Task: estimate the PBEsol result for the neutral point defect V_Ni (next to 7 Ni, 2 Pd and 3 Pt) in Ni3PdPt [C2/m, No. 12] (30-atom supercell, referenced to the pure elements).
Answer: formation enthalpy 1.48 eV

Task: estimate the MS-PBEl result for Ru2ZrSi2 [I4/mmm, No. 139].
Answer: ΔHf -0.78 eV/atom

Task: estimate the PET-OMat-S (machine-learned potential) result for the point defect Au_Ni (site 2 of 3) in Ni4Y2Ge3Si [P-4m2, No. 115] (sublattice concentration 1/16).
Answer: energy of substitution 0.46 eV

Task: estimate the r2SCAN+SOC result for the point defect Si_In in InB4P5 [Imm2, No. 44] (sublattice concentration 1/5).
Answer: DOS near EF (about ±0.4 eV) 0.095 states/eV per atom

Task: estimate the PET-OMAD-S (machine-learned potential) result for CaSrAs2P4 [P1, No. 1].
Answer: ΔHf -0.61 eV/atom

Q: What does LDA give for the point defect Co_Ti in cubic strontium titanium trioxide (sublattice concentration 1/8)?
A: The total magnetization of the cell is 1 μB and the highest spin magnetic moment among all atomic sites is 0.648 μB.

Task: estimate the rev-vdW-DF2 result for the neutral point defect V_W (8-fold site) in W2B3 [Imm2, No. 44] (calculated in a cell of 25 atoms).
Answer: DOS near EF (about ±0.4 eV) 0.251 states/eV per atom

Q: What does r2SCAN give for Pd5Te [Cmmm]?
A: The DOS near EF (about ±0.2 eV) is 0.651 states/eV per atom.

Task: estimate the r2SCAN+rVV10 result for Br substituting for Cl in a sheet of TlOCl (1 in 8).
Answer: energy of substitution 0.15 eV

Task: estimate the optB86b-vdW result for Ni3Pt2Co2 [R3m, No. 160].
Answer: DOS near EF (about ±0.4 eV) 1.250 states/eV per atom, spin polarization around the Fermi energy -62.26 % and highest spin magnetic moment among all atomic sites 1.804 μB

Task: estimate the r2SCAN+rVV10 result for the (001) surface of CrPd4 [I4/m] (7.7 Å film) (remark: not the ground state).
Answer: net magnetic moment μ 0.72 μB per atom

Task: estimate the LC-ωPBE result for the point defect N_O (site 2 of 2) in CuAsO4 [C2/c, No. 15] (with 12.5% nitrogen).
Answer: calculated energy of the lowest unoccupied state relative to the highest occupied state 7.620 eV, total magnetization of the cell 1 μB and highest spin magnetic moment among all atomic sites 0.806 μB

Task: estimate the LDA result for the (11-20) surface of MnNi3Ga2 [P-3m1] (8.1 Å film).
Answer: E_vac − EF 4.84 eV

Task: estimate the revTPSS result for the neutral point defect Al_Sb in AlInAsSb [P3m1, No. 156] (36-atom supercell, referenced to the pure elements) (remark: doubtful: it includes the strain energy of another functional's geometry).
Answer: formation enthalpy 2.34 eV

Q: What does HISS give for the point defect Co_Ti in titanium trisulphide (TiS3) [P2_1/m, No. 11] (with 12.5% cobalt) (remark: doubtful: the run may have ended in a false, metastable or unconverged electronic or spin state)?
A: The calculated widest band gap in the vicinity of the Fermi level is 1.316 eV and the highest spin magnetic moment among all atomic sites is 0.319 μB.
When undoped TiS3 (P21/m) is measured, the band gap is 1.07 eV (optical absorption).

Q: What does HSE06 give for the neutral point defect V_Cs in SnCsFBr2 [P-1, No. 2] (calculated in a cell of 30 atoms)?
A: The calculated widest band gap in the vicinity of the Fermi level is 2.116 eV, the calculated energy of the lowest unoccupied state relative to the highest occupied state is 1.125 eV, the total magnetization of the cell is 1 μB and the highest spin magnetic moment among all atomic sites is 0.134 μB.